La2Si3N4O3 (100) surface in P-421m, 7.8 Å thin film / vdW-DF-cx / computed smallest direct gap 1.775 eV
geikielite (MgTiO3) in R-3, (0001) surface, 18.5 Å film / DFT-PBEsol / specific surface energy 1.11 J m⁻²
GeTiO4 in P-421m, (100) surface, 6.8 Å film / DFT (LDA) / ionization potential 8.26 eV
WGe2 (tungsten digermanide) in I4/mmm, (100) surface, 8.4 Å thin film / DFT-PBE / mean nearest-neighbour distance 2.654 Å / film thickness (nucleus to nucleus) 6.810 Å / separation of the closest pair of atoms 2.568 Å
Si2CGe (11-20) surface in P3m1, 8.7 Å thin film / DFT-PBE / specific surface energy 0.21 J m⁻²
Cu-Al compound Cu2Al3 in P-3m1, neutral interstitial carbon (C(i)), 30-site supercell, μ_Cu at the Cu-rich limit / MACE-MPA-0 (machine-learned potential) / energy of formation 1.99 eV
cubic triniobium tin, antimony substitutional on tin (Sb(Sn)), 25% Sb-doped / DFT-PBE (remark: doubtful) / density of electronic states g(E) within roughly 0.4 eV on either side of the Fermi level 0.968 states/eV per atom
MgCdZn2O4 (magnesium cadmium zinc oxide) in Pmm2, indium substitutional on cadmium (In(Cd)), in-plane biaxial strain of -3%, (100)-oriented ({100} in the tetragonal setting), 1 of 4 sites doped / PET-MAD-S 1.6 (machine-learned potential) / ΔE_sub -0.76 eV
Mg2SiGeO6 in R3 / DFT-PBEsol (remark: doubtful: it includes the strain energy of another functional's geometry) / ΔE_mix vs. R-3 MgGeO3 and R-3 MgSiO3 5.202 meV per atom
PtGe2 (platinum digermanide) in Pnnm / DFT-PBEsol / volume 17.5 Å^3/atom; vs measured: volume = 17.39 Å³/atom (diffraction)
YSc2InN4 (yttrium scandium indium nitride) in I-4m2, neutral scandium on the indium site (Sc(In)), 32-atom host supercell / DFT (LDA) / computed maximum gap around the Fermi energy 0.478 eV / computed HOMO-LUMO gap 0.478 eV
Li2TaNbO6 (lithium tantalum niobium oxide) in Amm2, (010) surface, 6.6 Å thin film / DFT (LDA) / computed band-gap energy 3.74 eV
Ga4TeSe3 in P2/m, 2D sheet, 1-layer / HSEsol (remark: doubtful) / conduction band minimum below the vacuum level 3.57 eV
M'-lutetium tantalate / BLYP (remark: doubtful: it relaxed to a cell whose proportions differ from the given one's by over 8%) / computed band-gap energy 4.18 eV
CdZn3O4 (cadmium zinc oxide) in Pm / HSE06@PBE / computed band-gap energy 1.94 eV; vs measured: CdZn3O4 (alloy, P63mc): band gap = 2.46 eV (film, near-band-edge luminescence)
SrPbZrTiO6 in I-4 / DFT-PBE / cell parameter a 5.703 Å / unit cell dimension c 8.177 Å / crystallographic density Dx 6.616 g/cm³ / mean nearest-neighbour distance 2.129 Å / separation of the closest pair of atoms 1.983 Å
Si4GeC3 in P-43m, nitrogen substitutional on carbon (N(C)), 16.7% N-doped / LDA (VWN) / density of electronic states g(E) within roughly 0.4 eV on either side of the Fermi level 0.076 states/eV per atom
M'-yttrium tantalate / DFT-r2SCAN / mean Y–neighbor distance (6 nearest neighbors) 2.320 Å
Li2GaAlO4 (lithium gallium aluminum oxide) in C2/m, (010) surface, 4.3 Å thin film / HSE06@PBE / computed band-gap energy 3.70 eV
WVO4 in Cmmm / DFT-PBE (remark: not the ground state) / net magnetization 0.33 Bohr magnetons per atom
Fe-Co compound Fe2Co, (010) surface slab, around 8 Å thick, {110} surface in the parent cubic setting / DFT (LDA) / density of electronic states g(E) within roughly 0.2 eV on either side of the Fermi level 1.130 states/eV per atom / DOS spin polarization near EF -36.62 % / maximum spin magnetic moment on a single atom 2.558 μB
CdBi2O6 (cadmium bismuth oxide) in Pmn21 / DFT-r2SCAN / electron band mass 0.38 m0
Sn4GeS3Te2 (010) surface in R3m, 8.3 Å thin film / DFT-HSE06 / ionization potential 4.81 eV
hcp elemental silver in P63/mmc, magnesium at a substitutional site (Mg(Ag)), 1 out of 36 / DFT-PBEsol (remark: doubtful) / density of electronic states g(E) within roughly 0.4 eV on either side of the Fermi level 0.266 states/eV per atom
3R-TaSe2 in R3m, sheet, 4 layers / DFT (LDA) / density of electronic states g(E) within roughly 0.2 eV on either side of the Fermi level 0.763 states/eV per atom
BaHCl (barium hydride chloride), (100) surface slab, ≈9 Å thick, Ba → Sr substitution at the outermost Ba sites / PBE+D3(BJ) / computed band-gap energy 3.99 eV
AlB3As4 in P-43m / DFT-PBE (remark: doubtful) / average high-frequency dielectric constant 11.02 / static refractive index n(0) averaged over directions 3.319
Hf3WO8 in Cmmm, (100) surface, 6.8 Å film / DFT-PBE / specific surface energy 0.75 J m⁻²
Ni9Al2Ge in P-3m1, (0001) surface, 12.2 Å film / DFT-PBEsol / specific surface energy 2.29 J m⁻²
HfTa2Nb2C5 (hafnium tantalum niobium carbide) in Cm, (010) surface, 6.7 Å thin film / DFT-PBE / E_vac − EF 3.42 eV
GaAl3B2N6 in Cm / PET-OMAD-S+D3(BJ) (machine-learned potential) / volume 8.8 Å^3/atom
Al4AsP3 in P-43m / revPBE+D3(BJ) / bulk modulus K 88 GPa